In experiments on LiO (P63/mmc) at ambient pressure, the volume is 8.47 Å³/atom (diffraction). At the DFT (PBEsol) level, Föppl-structure LiO (under 3 GPa pressure) shows a volume of 7.7 Å³ per atom. At the PET-OMat-S (machine-learned potential) level, Al₂NP (#26) shows a volume of 15.0 Å³ per atom.